{"compound": "Rb2Pd3S4", "space_group": "Fmmm", "method": "r²SCAN+rVV10", "net magnetic moment [μB per atom]": 0.00}
{"compound": "Sr6HfO8", "space_group": "Fm-3m", "method": "r2SCAN meta-GGA", "lattice thermal conductivity along a at 300 K by the Boltzmann equation in r2SCAN [W/(m K)]": 4.83, "lattice thermal conductivity along b at 300 K by the Boltzmann equation in r2SCAN [W/(m K)]": 4.83, "lattice thermal conductivity along c at 300 K by the Boltzmann equation in r2SCAN [W/(m K)]": 4.83, "free path beyond which half of the heat is carried at 300 K by the Boltzmann equation in r2SCAN [nm]": 43.9, "mean lattice thermal conductivity with one isotope of each element at 300 K by the Boltzmann equation in r2SCAN [W/(m K)]": 4.85, "share of the heat-carrying phonons' scattering that is by four-phonon collisions at 300 K by the Boltzmann equation in r2SCAN [%]": 4.9}
{"compound": "Fe3Ga2(PO4)4", "space_group": "P-1", "method": "r²SCAN+U", "bulk modulus [GPa]": 84}
{"compound": "B2 iron rhodium", "method": "r2SCAN meta-GGA", "volume [Å³ per atom]": 13.4, "lab value": "volume 13.41 Å³/atom (diffraction)"}
{"compound": "Ba2MgSi2O7", "space_group": "P-421m", "method": "r2SCAN meta-GGA", "density [g/cm³]": 4.24, "energy above competing phases [meV/atom]": -18, "cohesive energy [eV/atom]": 6.14, "lab value": "Ba2MgSi2O7 (phase not stated): density 4.26 g/cm³ (Eu-doped)"}
{"compound": "cubic cadmium sulfide", "space_group": "F-43m", "method": "HSE06+D3", "volume [Å³ per atom]": 24.5, "lab value": "volume 24.81 Å³/atom (diffraction)"}
{"compound": "NaMg3(HAsO4)2(AsO4)", "space_group": "C2/c", "method": "r²SCANh", "electronic permittivity": 2.75, "lowest optical vibration at Γ [cm⁻¹]": 51, "highest vibration at Γ, with the longitudinal shift [cm⁻¹]": 2330}
{"compound": "ZrFe3Si2", "space_group": "P6/mmm", "system": "(21-32) surface", "method": "r2SCAN meta-GGA", "surface energy [J/m²]": 2.29}
{"compound": "CdGaSbTe", "space_group": "R3m", "system": "temperature: 300", "method": "Boltzmann equation in the hybrid HSE06", "mean lattice thermal conductivity at 300 K by the Boltzmann equation in HSE06 [W/(m K)]": 8.01, "lattice thermal conductivity in its worst direction at 300 K by the Boltzmann equation in HSE06 [W/(m K)]": 6.88, "ratio of the best direction's lattice thermal conductivity to the worst's at 300 K by the Boltzmann equation in HSE06": 1.25, "mean width of the phonons, as a share of their frequency, at 300 K by the Boltzmann equation in HSE06 [%]": 0.98, "share of the lattice thermal conductivity that is tunnelling between modes at 300 K by the Boltzmann equation in HSE06 [%]": 0.50}
{"compound": "La2GeCl2", "space_group": "P-3m1", "method": "r²SCAN+rVV10", "net magnetic moment [μB per atom]": 0.00}
{"compound": "Ag2CdGeTe2Se2", "space_group": "C2", "method": "HSE06 hybrid DFT", "calculated least direct gap [eV]": 0.72}
{"compound": "MgCd2Te3", "space_group": "Cc", "method": "r²SCAN's bands fitted to HSE06's (with spin-orbit coupling)", "band gap of the bands used, in HSE06 with spin-orbit coupling [eV]": 1.86}
{"compound": "Ga5As3Se3", "space_group": "Cm", "method": "HSE06, on the structure from r²SCAN+rVV10, of the electrons alone, at long wavelengths", "birefringence in HSE06": 0.035, "refractive index in HSE06": 2.952}
{"compound": "ordered BeSn0.5Si0.5P2", "space_group": "I-4", "method": "HSE06 hybrid DFT", "calculated band gap [eV]": 1.62}
{"compound": "211 MAX phase chromium aluminum carbide(20-21) surface", "method": "r2SCAN meta-GGA", "surface energy [J/m²]": 2.05}
{"compound": "La3As2Se", "space_group": "Immm", "method": "r²SCAN+rVV10", "density [g/cm³]": 6.17, "energy above competing phases [meV/atom]": -6, "cohesive energy [eV/atom]": 5.62, "states at Fermi level [per eV per atom]": 0.31}